At the DFT (PBEsol) level, the orthorhombic magnesium germanium nitride (100) surface (11.0 Å thick film) shows a calculated band gap of 1.39 eV. In experiments on MgGeN2 (Pna21), the band gap is 4.28 eV (film, optical transmittance).